We ran PET-MAD-S 1.6 (machine-learned potential) on Pb2CdSnS4 in #139 and found that its formation energy is -0.62 eV per atom.

When La3Al2In4 in #12 is calculated with DFT (PBEsol), the mean distance from the La site to its first shell of neighbours is 3.410 Å.

When C18H10Br2N2O4 in #14 (under 1 GPa pressure) is calculated with SCAN+rVV10, the volume is 10.2 Å³ per atom. As measured, C18H10Br2N2O4 (P21/c) at ambient pressure has a volume of 11.16 Å³/atom (300 K, diffraction).

When Ca2Ir3As4 in #99 ([001] axis strained uniaxially by +1.5%) is calculated with r2SCAN meta-GGA, the mean transverse strain is -0.406 %.

When Ba3RuO5 in #71 is calculated with DFT (PBEsol), the density is 6.744 g/cm³, the mean distance to the nearest neighbour is 2.252 Å, the lattice constant a is 3.835 Å, the lattice constant b is 6.106 Å, the lattice constant c is 12.47 Å and the mean distance from the Ru site to its 6 nearest neighbours is 2.011 Å.

When Fe2PtNi9 in #123 is calculated with EAM (force field), the elastic constant C44 is 116.5 GPa, the Poisson's ratio (Hill average) is 0.323, the longitudinal speed of sound in a polycrystal is 5.111 km/s, the transverse speed of sound in a polycrystal is 2.614 km/s and the elastic Debye temperature is 390.1 K.

We ran evGW0@PBEsol on Ge3SeTe2 in P-3m1 and found that its calculated smallest direct gap is 0.298 eV.

When Be2Ge2P3Sb in #5 is calculated with PET-MAD-S 1.6 (machine-learned potential), the volume is 19.3 Å³ per atom.

We ran vdW-DF3-opt2 on CS2 in P42/mnm and found that its volume is 25.5 Å³ per atom.

We ran DFT-LDA on CdTeSe2 in #12 and found that its density of states within about 0.2 eV of the Fermi level is 0.158 states/eV per atom.

We ran HSE06+D3(BJ) on C5H6N2O5 in #2 (under 1 GPa pressure) and found that its calculated band gap is 3.64 eV.

When Rh2Mg3 in #164 (cell parameters taken from Rh2In3) is calculated with HSE06 hybrid DFT, the density of states within about 0.2 eV of the Fermi level is 0.266 states/eV per atom.

When WZn6 in #225 is calculated with optB88-vdW, the Poisson's ratio (Hill average) is 0.269, the longitudinal speed of sound in a polycrystal is 4.801 km/s, the transverse speed of sound in a polycrystal is 2.700 km/s and the elastic Debye temperature is 355.1 K.

We ran HSE06 hybrid DFT on Rh3IrAl4 in #123 (under 2.5 GPa pressure) and found that its density of states within about 0.2 eV of the Fermi level is 0.158 states/eV per atom.

When Mg2KAlTe4 in #121 is calculated with DD-r2SCANH, the calculated band gap is 3.16 eV.

When CsO3Cl in #160 is calculated with DFT-LDA, the volume is 17.4 Å³ per atom. As measured, it has a volume of 19.67 Å³/atom (298 K, diffraction).

We ran MACE-MPA-0 (machine-learned potential) on Mg2Sc2MnS6 in #12 (remark: without LO-TO splitting) and found that its highest zone-center phonon is 305 cm⁻¹.

We ran r2SCAN meta-GGA on MgAl2HfO6 in #146 (remark: doubtful) and found that its hole mass (harmonic mean over directions) is 1.141 m_e.

We ran DFT-LDA on Pd5Ni in P-62m and found that its magnetic moment is 0.32 μB per atom.

When weberite-type La3NbO7 in #62 is calculated with r2SCAN meta-GGA, the bulk modulus is 112 GPa.

When Zr2NbMo3 in R-3m is calculated with LDA (VWN)+SOC, the density of states within about 0.2 eV of the Fermi level is 0.698 states/eV per atom.

We ran MACE-MPA-0 (machine-learned potential) on Hf4WN4 in #87 (biaxial ε∥ = +2.4%, (100) plane) and found that its volume is 12.8 Å³ per atom.

When In3Ga5Se5S3 in #156 (biaxial ε∥ = +1.5%, (0001) plane) is calculated with PET-OMat-S+D3(BJ) (machine-learned potential), the volume is 25.6 Å³ per atom.

We ran TM on SiO2 in #182 (uniaxially strained by -3% along [1-100], zero transverse strain) (remark: doubtful) and found that its hole mass (harmonic mean over directions) is 1.936 m_e.

When ZrTiIr4Cu2 in #123 (biaxial ε∥ = +2%, (100) plane) is calculated with MACE-MPA-0 (machine-learned potential), the volume is 14.9 Å³ per atom.

When LaIrSn2 in #63 is calculated with r2SCAN meta-GGA, the volume is 25.1 Å³ per atom.

We ran TASK on Zr4Si4Te2SeS in #39 and found that its density of states within about 0.4 eV of the Fermi level is 0.152 states/eV per atom.

When HfZr6In in #38 ([001] axis strained uniaxially by -0.8%) is calculated with r2SCAN+SOC, the density of states within about 0.4 eV of the Fermi level is 1.153 states/eV per atom.

When NiGaF5 in #71 is calculated with HLE17, the magnetic moment is 0.29 μB per atom.

When PtInPb in #129 (cell parameters taken from PtAlIn) is calculated with HSE06 hybrid DFT, the calculated band gap is 0.00 eV.

When Zr2GeAs3 in #115 is calculated with DFT (PBEsol), the volume is 18.5 Å³ per atom.

When Sc3As2Te in P-3m1 is calculated with PET-MAD-S 1.6 (machine-learned potential), the formation energy is -1.55 eV per atom.